Task: estimate the DFT (PBEsol) result for BaPt4Cd (F-43m, cubic) (on the lattice of BaPt4In) (remark: without LO-TO splitting).
Answer: ω_max(Γ) 202 1/cm

Task: estimate the HISS result for ordered CaGa0.5Al0.5 (R3m, rhombohedral).
Answer: D(E) averaged from about 0.2 eV below to about 0.2 eV above EF 0.414 states/eV per atom and average Fermi velocity 4.740 10⁵ m/s

Task: estimate the rVV10 result for Sr4Te2Br3Cl (Cm, monoclinic).
Answer: volume 34.8 Å^3/atom

Task: estimate the r²SCAN+D3(BJ) result for SO3 (P21/c) (+3% shear strain between [001] and [010]).
Answer: ΔE vs. the undeformed cell 0.306 meV/atom and shear stress σs 0.255 GPa

Q: What does CHGNet 0.3.0 (machine-learned potential) give for ordered Ga0.5Al0.5N (R3m, rhombohedral) (+1.2% biaxial strain in the (0001) plane)?
A: The volume is 11.3 Å^3/atom.

Measurements on CuSe2O5 (C2/c) find a volume of 13.97 Å³/atom (292 K, diffraction).
Task: estimate the HSE06+D3(BJ) result for CuSe2O5 (C2/c) (remark: not the ground state).
Answer: volume 13.5 Å^3/atom

Q: What does HSE06 hybrid DFT give for Fr2MoAgCl6 (Fm-3m, cubic) (on the lattice of Fr2MoAgBr6) (remark: without LO-TO splitting)?
A: The ω_max(Γ) is 264 1/cm.

Q: What does SG4 give for Ca3SnTe4 (Pm-3m)?
A: The polycrystalline shear wave velocity is 2.183 km/s and the Debye temperature derived from elastic moduli is 229.3 K.

Q: What does DFT (PBEsol) give for Si2CGe (P3m1)?
A: The D(E) averaged from about 0.4 eV below to about 0.4 eV above EF is 0.206 states/eV per atom.

Task: estimate the DFT (PBEsol) result for ScZrRuPt (F-43m, cubic) (+2% biaxial strain in the (001) plane) (remark: doubtful).
Answer: ΔE vs. the undeformed cell 0.439 meV/atom

Q: What does SevenNet-l3i5+D3(BJ) (machine-learned potential) give for Zn2ZrTiO6 (R3, rhombohedral)?
A: The bulk modulus B is 182 GPa.

Q: What does DFT (PBEsol) give for AgCr4NiS8 (F-43m, cubic) (remark: doubtful)?
A: The formation enthalpy is -0.62 eV per atom.

Q: What does PET-OMAD-S (machine-learned potential) give for SrMgCu2Ga2 (P-3m1, trigonal) (remark: without LO-TO splitting)?
A: The ω_max(Γ) is 254 1/cm.

Task: estimate the r²SCAN+rVV10 result for BaNiBiO6 (P312).
Answer: total magnetic moment per atom 0.11 μB per atom

Task: estimate the DFT (PBEsol) result for V3Mn6AlGa2 (Immm, orthorhombic) (remark: doubtful).
Answer: formation enthalpy -0.28 eV per atom

Task: estimate the MACE-MPA-0 (machine-learned potential) result for HgGa4As4S (R3m, rhombohedral).
Answer: elastic tensor component C44 23.89 GPa, Voigt-Reuss-Hill Poisson ratio ν_VRH 0.303, longitudinal wave velocity of the polycrystalline aggregate 4.149 km/s, polycrystalline shear wave velocity 2.206 km/s and Debye temperature derived from elastic moduli 253.1 K

Task: estimate the HSE06 hybrid DFT result for YSc2AlN4 (R-3m, rhombohedral).
Answer: min. optical phonon freq. at Γ (imag. as negative) 138.1 1/cm

Task: estimate the r2SCAN meta-GGA result for TiMoGe2Si2 (Amm2, orthorhombic).
Answer: D(E) averaged from about 0.2 eV below to about 0.2 eV above EF 0.393 states/eV per atom

Q: What does DFT (PBEsol) give for Ti2Nb3 (R-3m, rhombohedral)?
A: The min. optical phonon freq. at Γ (imag. as negative) is 115.5 1/cm.

Task: estimate the HISS result for TiTaW2Mo4 (P4/mmm, tetragonal).
Answer: calculated bandgap 0.00 eV

Task: estimate the PBEsol+SOC result for NiAuBi3 (P21/m, monoclinic).
Answer: D(E) averaged from about 0.2 eV below to about 0.2 eV above EF 0.462 states/eV per atom

Q: What does DFT (PBEsol) give for Y4HfZrN6 (C2/m) (-3.6% biaxial strain in the (001) plane)?
A: The D(E) averaged from about 0.4 eV below to about 0.4 eV above EF is 0.183 states/eV per atom, the ΔE vs. the undeformed cell is 50.12 meV/atom and the mean biaxial stress (tension positive) is -17.70 GPa.

Q: What does PET-OMAD-S (machine-learned potential) give for SrAgI3Br3 (P1, triclinic)?
A: The volume is 39.8 Å^3/atom.

Q: What does SevenNet-0 (machine-learned potential) give for Pt4Pd3Si (I4/mmm) (remark: without LO-TO splitting)?
A: The ω_max(Γ) is 195 1/cm.

Task: estimate the r2SCAN meta-GGA result for Cd4BeTe5 (Imm2, orthorhombic).
Answer: min. optical phonon freq. at Γ (imag. as negative) 30.40 1/cm, direction-averaged lattice contribution to the thermal conductivity at 300 K 3.623 W/(m·K) and isotopically pure lattice thermal conductivity κ_pure at 300 K, averaged over x, y and z 3.671 W/(m·K)

Q: What does HSE06+BSE give for ordered Sn0.75Ge0.25O2 (P-4m2, tetragonal) (at 2.5 GPa)?
A: The index of refraction at 589 nm (excitons included) is 1.956.

Q: What does DSH give for TiIrP (F-43m, cubic)?
A: The calculated bandgap is 1.66 eV.

Task: estimate the r2SCAN meta-GGA result for PtAg5 (P-62m, hexagonal).
Answer: intrinsic resistivity at 300 K 2.9 μΩ-cm

Q: What does PBEsol+DMFT give for MoIrGe (F-43m)?
A: The calculated bandgap is 0.00 eV.

Q: What does rev-vdW-DF2 give for Nb3TiC2Ge2 (P3m1, trigonal)?
A: The D(E) averaged from about 0.2 eV below to about 0.2 eV above EF is 0.483 states/eV per atom.

Q: What does MACE-MPA-0 (machine-learned potential) give for Ca4BiTeSBr (I-4m2, tetragonal)?
A: The polycrystalline shear wave velocity is 2.327 km/s and the Debye temperature derived from elastic moduli is 246.3 K.

Q: What does AFQMC give for lithium metaborate (C2/c, monoclinic)?
A: The atomisation energy per atom is 5.801 eV per atom.